## α-dimagnesium silicate
BLYP results
elastic constant C33: 294 GPa
elastic constant C44: 69.9 GPa
elastic constant C66: 51.6 GPa

## B2 cobalt monoaluminide (space group No. 221)
vdW-DF-cx results
elastic constant C33: 322 GPa
elastic constant C44: 150 GPa
elastic constant C66: 150 GPa

## sodium trifluoromanganate (space group No. 62)
revPBE+D3 results
elastic constant C33: 84.4 GPa
elastic constant C44: 21.4 GPa
elastic constant C66: 24.9 GPa

## α-BiBO (space group No. 5)
r²SCAN+D3 results
elastic constant C33: 138 GPa
elastic constant C44: 19.2 GPa
elastic constant C66: 76.5 GPa

## calcite CaCO3 (space group R-3c)
revTPSS results
elastic constant C33: 81.4 GPa
elastic constant C44: 33.4 GPa
elastic constant C66: 44.5 GPa
observed: C33 = 84 GPa (calcite), C44 = 32.69 GPa (calcite, single crystal, 300 K), C66 = 43.7 GPa (calcite, single crystal)

## rutile zinc difluoride (space group No. 136)
OFR2 results
elastic constant C33: 200 GPa
elastic constant C44: 34.2 GPa
elastic constant C66: 83.0 GPa
observed: C33 = 192.2 GPa, C44 = 39.5 GPa, C66 = 80.7 GPa

## calcium subnitride (space group No. 166)
r²SCAN+D3 results
elastic constant C33: 61.7 GPa
elastic constant C44: 3.7 GPa
elastic constant C66: 39.9 GPa

## Ta4AlC3 (space group No. 194)
optB88-vdW results
elastic constant C33: 410 GPa
elastic constant C44: 136 GPa
elastic constant C66: 158 GPa

## crednerite (CuMnO2)
rev-vdW-DF2 results
elastic constant C33: 370 GPa
elastic constant C44: 28.9 GPa
elastic constant C66: 39.4 GPa

## pyrite FeS2 (space group Pa-3)
r²SCAN+D3 results
elastic constant C33: 426 GPa
elastic constant C44: 126 GPa
elastic constant C66: 126 GPa
observed: C44 = 105.5 GPa (pyrite, single crystal, 298 K)

## Re2P (space group No. 62)
vdW-DF2 results
elastic constant C33: 386 GPa
elastic constant C44: 155 GPa
elastic constant C66: 144 GPa

## bcc vanadium metal
revTPSS results
elastic constant C33: 284 GPa
elastic constant C44: 22.9 GPa
elastic constant C66: 22.9 GPa
observed: C44 = 43.4 GPa (bcc, 298 K)